Simulation summary

Formula; Space group; System; Functional; Remark; Result; lab value
AsCdI; P21/m; -3% biaxial strain parallel to (001); HSE06+D3(BJ); -; average DOS within approximately ±0.2 eV of the Fermi level 0.115 states/eV per atom; -
N2NbRuZr; R3m; -1% [0001] uniaxial strain; MACE-MPA-0 (machine-learned potential); -; "energy relative to the unstrained structure 0.956 meV per atom; tension-positive uniaxial stress -2.468 GPa"; -
CoMo2Ru7; P3m1; -; HSEsol; -; calculated electronic band gap 0.00 eV; -
La9Rh2Sn3; P-3m1; -; r²SCAN; -; average DOS within approximately ±0.4 eV of the Fermi level 0.904 states/eV per atom; -
La2TbAg; I4/mmm; -; r²SCAN; -; "average DOS within approximately ±0.2 eV of the Fermi level 2.195 states/eV per atom; spin polarization P close to the Fermi level -46.12 %; maximum site-projected spin moment 6.022 μB"; -
Fe5Ni2; C2/m; -; GGA-PBEsol; -; volume 11.0 Å³/atom; -
CN4Ta3Zr2; P3m1; -; PET-OMat-S (machine-learned potential); -; bulk modulus B0 263 GPa; -
Ni7Pd2; P-62m; -; GGA-PBEsol; -; "unit cell dimension a 6.923 Å; unit-cell parameter c 2.522 Å; mass per unit volume 9.896 g/cm3; mean nearest-neighbour distance 2.407 Å"; -
CsF6U; R-3; -; r²SCAN; doubtful; "VRH shear modulus G 7.20 GPa; polycrystalline Young's modulus (Hill) 18.84 GPa; C11 38.02 GPa; C12 11.76 GPa; C13 3.47 GPa; C33 34.80 GPa"; -
Na4Si3Ge; Pmm2; -; GGA-PBEsol; -; average DOS within approximately ±0.2 eV of the Fermi level 0.265 states/eV per atom; -
SiSSe; Ima2; -; HSE06+D3; -; "calculated smallest direct gap 3.813 eV; hole effective mass mh* harmonically averaged over directions 1.772 m_e"; -
As2BGa4Sb3; Imm2; -; HSE; -; calculated smallest direct gap 0.916 eV; -
Al3CoPt2; P4/mmm; -; r²SCAN; doubtful: it includes the strain energy of another functional's geometry; heat of formation -0.81 eV/atom; -
Co3Fe4Pd; I4/mmm; -; r²SCAN; -; net magnetic moment μ 2.17 μ_B/atom; -
Hf4Mn; I4/m; -; MACE-MPA-0 (machine-learned potential); -; "VRH shear modulus G 40.49 GPa; polycrystalline Young's modulus (Hill) 109.5 GPa; C11 187.6 GPa; C12 85.36 GPa; C13 91.83 GPa; C33 194.5 GPa"; -
Bi4S2Se; R-3m; -; r2SCAN+rVV10; -; volume 29.1 Å³/atom; -
BaNiSn2; Cmcm; -; DFT-LDA; -; volume 24.6 Å³/atom; -
Al2Co3Ga; P4/mmm; -; N12; -; volume 11.3 Å³/atom; -
FeNi3; I4/mmm; using the FePd3 cell parameters; DFT-LDA; -; calculated electronic band gap 0.00 eV; -
Cu3Au-type Cu3Pd; -; -; r2SCAN+SOC; -; volume 12.4 Å³/atom; volume 12.56 Å³/atom (diffraction)
AsB2P3Sb2; P3m1; -; rSCAN; -; average DOS within approximately ±0.2 eV of the Fermi level 0.226 states/eV per atom; -
Ag2CuNTe4; P-421m; -; HSE; doubtful: it includes the strain energy of another functional's geometry; heat of formation 0.32 eV/atom; -
Au5InPd6; P2/m; -; r²SCAN; -; bulk modulus B0 162 GPa; -
Al2Si2TeSe; P2/m; -; r2SCAN+rVV10; -; heat of formation -0.43 eV/atom; -
Ag3OPS3; Cm; -; r²SCAN; -; volume 20.2 Å³/atom; -
monoclinic benzene (C6H6); -; at a pressure of 2 GPa; DFT-LDA; -; volume 7.5 Å³/atom; C6H6 (P21/c) at ambient pressure: volume 8.31 Å³/atom (120 K, diffraction)
pseudowollastonite-type O3SiSr; -; +2.4% [010] uniaxial strain; r²SCAN; -; volume 15.1 Å³/atom; unstrained O3SiSr (C2/c): volume 14.92 Å³/atom (293 K, diffraction)
Ni3Ag2Cu2; C2/m; on the lattice of Pd3Ag2Cu2; GGA-PBEsol; -; "mean nearest-neighbour distance 2.561 Å; average nearest-neighbor distance at the 12-coordinate Ni site 2.722 Å"; -
AgH4C2N3Se2; P21/c; using the AgH4C2N3S2 cell parameters; GW (G0W0@PBEsol); -; calculated smallest direct gap 3.119 eV; -
Co2NiZr2; Immm; +1.6% biaxial strain parallel to (001); r²SCAN; -; "unit cell dimension a 4.018 Å; b lattice parameter 5.113 Å; unit-cell parameter c 7.349 Å; mass per unit volume 7.897 g/cm3; mean nearest-neighbour distance 2.420 Å; shortest Co–neighbor distance in the first coordination shell 2.262 Å"; -
NbZrN2; P-6m2; on the lattice of HfZrN2; GGA-PBEsol; -; average DOS within approximately ±0.2 eV of the Fermi level 0.493 states/eV per atom; -
HfTi3C4; Pmmm; -; PET-MAD-S 1.6 (machine-learned potential); -; heat of formation -0.15 eV/atom; -